Simulation summary

Zn2CdTe3 (Cmc21), neutral Cd-on-Zn antisite, 36-atom cell; DFT-r2SCAN; mean outward shift of the defect site's first shell of neighbours 0.143 Å; largest shift of a host atom 0.147 Å
UCuSb (P63/mmc), Y substituting for U, 1 in 12; DFT (LDA) (remark: doubtful: it includes the strain energy of another functional's geometry); substitution energy -1.27 eV
barium copper selenide (BaCu2Se2) (Pnma), (001) surface, film thickness 10.6 Å; DFT-r2SCAN; ionization energy 2.90 eV
Cd5Se3Te2 (R3m); HISS; computed band gap 1.30 eV; vs experimental value: CdSe0.6Te0.4 (hexagonal, P63mc): band gap 1.55 eV (film, optical absorption)
intermetallic VRuGa (I4mm); PET-OMat-S (machine-learned potential); lowest optical phonon at the zone centre (negative if imaginary) 180.7 cm⁻¹
GaTaO4 (Pnc2), (010) surface, 11.6 Å film; DFT-PBEsol; ionization energy 7.95 eV
intermetallic AuAl (I4/mcm), (101) surface, film thickness 10.5 Å; r2SCAN+SOC; work function 4.22 eV
lanthanum copper phosphide (LaCu3P2) (C2/m), (100) surface, film thickness 19.8 Å; HISS; work function 3.50 eV